Simulation summary

zircon-type YVO$_4$, Ga$_{V}$ defect, on 1 of 8 sublattice sites by LDA -> calculated maximum gap around the Fermi energy 2.903 eV, calculated HOMO-LUMO gap 0.000 eV [experiment: undoped YVO4 (zircon, I41/amd): band gap 3.8 eV (single crystal, optical absorption and reflectance)]